Experiment gives Na2TeO3 (P21/c) a volume of 14.67 Å³/atom (diffraction). With DFT-HSE06, we obtain for disodium tellurite [P2$_1$/c] a V/N of 14.7 Å^3/atom. With DFT-r2SCAN, we obtain for LaY$_2$Mg$_2$ [I4/mmm] a V/N of 30.6 Å^3/atom.